Calculations on MoCo2 (space group Fd-3m) with LDA (VWN) yield a density of electronic states g(E) within roughly 0.2 eV on either side of the Fermi level of 1.781 states/eV per atom, a spin polarization near the Fermi level of -8.93 % and a maximum site-projected spin moment of 0.291 μ_B.
With PBEsol, we obtain for monoclinic Co2 Fe3 Ni2 (space group Cm) ((010) in-plane biaxial strain of +4.5%, no out-of-plane cell relaxation) a magnetic moment of 1.85 Bohr magnetons per atom.
With LDA, we obtain for cubic F6 K2 Si1 (space group Fm-3m) ((111)-plane biaxial strain: -1%) a cell parameter a of 7.758 Å, a volumetric mass density of 3.134 g/cm3, an average nearest-neighbor distance ⟨dNN⟩ of 1.927 Å, a shortest K–neighbor distance in the first coordination shell of 2.738 Å, a first-shell K bond distance (max.) of 2.770 Å and a perpendicular strain ε⊥ along the (111) normal of 0.881 %. Measurements on unstrained F6 K2 Si1 (Fm-3m) find a = 8.133 Å (299 K, powder X-ray diffractometer). Measurements on unstrained F6 K2 Si1 (cubic, Fm-3m) find a density of 2.665 g/cm³ (290 K).
Calculations on PbTaSbO6 (space group F-43m) with SevenNet-0+D3(BJ) (machine-learned potential) yield a minimum optical phonon frequency ω_min at the Γ point (imaginary modes negative) of -82.39 cm⁻¹.
Calculations on trigonal ordered MoS1.5Se0.5 (space group P-3m1) ((0001)-plane biaxial strain: +1%) with GFN1-xTB (tight binding) (remark: doubtful: it relaxed to a cell whose proportions differ from the given one's by over 8%) yield a hole eff. mass (directional harmonic avg.) of 1.098 m_e, a strain energy of 2.017 meV atom⁻¹ and an average in-plane stress (σxx + σyy)/2 (tensile > 0) of 1.718 GPa.
Calculations on monoclinic As2 Mn1 O9 Sr2 (space group C2/c) with PBE+U yield an E_form of -2.33 eV/atom.
With PBEsol, we obtain for tetragonal Fe2 Ni2 Ru1 (space group I4mm) a cell volume per atom of 11.3 A^3/atom.
With LDA, we obtain for Pd2AuIn (space group Fm-3m) (at 5 GPa) a cell volume per atom of 15.5 A^3/atom.
Calculations on monoclinic ordered Zr0.75Ti0.25Si (space group Pm) with PBEsol yield a theoretical VBM–CBM gap of 0.00 eV.
With PBEsol, we obtain for orthorhombic Cl1 F2 Mn2 N1 (space group Pmmm) (remark: not the ground state) an E_form of -1.23 eV/atom.
Calculations on SnGe (space group R-3m) (-4.5% biaxial strain in the (11-20) plane) with r2SCAN yield a lattice parameter c of 20.52 Å, a volumetric mass density of 5.755 g/cm3, an average nearest-neighbor distance ⟨dNN⟩ of 2.552 Å, a shortest Ge–neighbor distance in the first coordination shell of 2.518 Å, a first-shell Ge bond distance (max.) of 2.592 Å and a perpendicular strain ε⊥ along the (11-20) normal of 3.854 %.
With PBEsol, we obtain for MnAl2O4 spinel (space group Fd-3m) ((001)-plane biaxial strain: -1.6%) a maximum site-projected spin moment of 3.798 μ_B, a strain energy of 4.130 meV atom⁻¹ and an average in-plane stress (σxx + σyy)/2 (tensile > 0) of -4.213 GPa. As measured, unstrained MnAl2O4 (spinel, Fd-3m) has an ordered moment of 3.7 μB (for Mn, neutron diffraction).
Calculations on orthorhombic Cr1 Fe2 O10 Sr5 (space group Fmm2) with PBE+U yield a cell parameter a of 7.765 Å, a lattice constant b of 17.86 Å and a lattice parameter c of 7.791 Å.
With GFN1-xTB (tight binding), we obtain for monoclinic N4 Nb1 Ti2 V1 (space group C2/m) ((001)-plane biaxial strain: +3.6%) a cell volume per atom of 8.6 A^3/atom.
With PBE, we obtain for BaSc2HfO6 (space group P4/mmm) a hole eff. mass (directional harmonic avg.) of 1.028 m_e.
Calculations on HfWAlC (space group P-6m2) with PET-OMat-S (machine-learned potential) (remark: without LO-TO splitting) yield an ω_max(Γ) of 644 cm⁻¹.
With PET-OMAD-S (machine-learned potential), we obtain for monoclinic ordered Sc0.6Ga0.4N (space group C2/m) a cell volume per atom of 10.5 A^3/atom.
With PBEsol, we obtain for cubic Fe1 Si1 V1 (space group F-43m) a volumetric mass density of 5.669 g/cm3, an average nearest-neighbor distance ⟨dNN⟩ of 2.341 Å, a cell parameter a of 5.406 Å and a mean bond length between the Fe site and its 8 nearest neighbours of 2.341 Å.
Calculations on tetragonal ordered AlSb0.25As0.5P0.25 (space group P-42m) with LDA yield a cell volume per atom of 23.1 A^3/atom.
Calculations on hexagonal Mo1 Ni1 P1 (space group P-62m) with PBEsol yield a N(EF) of 0.916 states/eV per atom.
With HSE06, we obtain for tetragonal O6 Pb1 Sc2 Sr1 (space group P4/mmm) a theoretical VBM–CBM gap of 0.00 eV.
Calculations on hexagonal ordered W0.75Mo0.25S2 (space group P-6m2) with rVV10 yield a cell parameter a of 3.214 Å, a lattice parameter c of 24.93 Å, a volumetric mass density of 6.730 g/cm3, an average nearest-neighbor distance ⟨dNN⟩ of 2.439 Å, a shortest Mo–neighbor distance in the first coordination shell of 2.435 Å and a first-shell Mo bond distance (max.) of 2.435 Å.
With PBEsol, we obtain for 2H-SiC (hexagonal wurtzite as starting point) a ΔE relative to P63mc (form 1) of 3.35 meV atom⁻¹.
Calculations on monoclinic ordered PbS0.375Se0.625 (space group Pm) ((001)-plane biaxial strain: -1.6%) with rev-vdW-DF2 yield a first-shell Pb bond distance (max.) of 3.212 Å and a perpendicular strain ε⊥ along the (001) normal of 0.369 %.
With revPBE, we obtain for trigonal C2 Hf3 Mo3 N4 (space group P3m1) a theoretical VBM–CBM gap of 0.00 eV.
Calculations on hexagonal Al3 As3 Mn6 Zr1 (space group P-6m2) ((0001)-plane biaxial strain: +4.5%) with WC yield a density of electronic states g(E) within roughly 0.4 eV on either side of the Fermi level of 0.575 states/eV per atom, a spin polarization near the Fermi level of -5.23 % and a maximum site-projected spin moment of 2.084 μ_B.
With MACE-MPA-0 (machine-learned potential), we obtain for trigonal Al1 In2 N3 (space group P-3m1) (ε_[11-20] = +2.4%, uniaxial) a cell volume per atom of 11.6 A^3/atom.
With PBEsol, we obtain for cubic ordered InSb0.25As0.75 (space group P-43m) a GH of 24.09 GPa, a Young's modulus E in the Hill approximation of 62.56 GPa, an elastic stiffness coefficient c11 of 73.00 GPa, an elastic stiffness coefficient c12 of 41.19 GPa, an elastic stiffness coefficient c44 of 31.81 GPa and a νH of 0.299.
Calculations on hexagonal Nb1 Se1 Te1 (space group P63mc) with LDA (remark: doubtful: it includes the strain energy of another functional's geometry) yield an E − E(P-6m2 order, 35% unlike pairs) of -5.892 meV atom⁻¹.
With PBEsol, we obtain for cubic BaTiO3 (space group Pm-3m) (+2% uniaxial strain along [111], other dimensions held) a strain energy of 5.129 meV atom⁻¹ and a uniaxial stress (tension positive) of 6.608 GPa.
Calculations on orthorhombic ordered Zr0.25Hf0.75O2 (space group Cmmm) with GLLB-SC yield a theoretical min. direct gap of 6.754 eV.
Calculations on PdNi3GeSi (space group P3m1) with revPBE yield a theoretical VBM–CBM gap of 0.00 eV.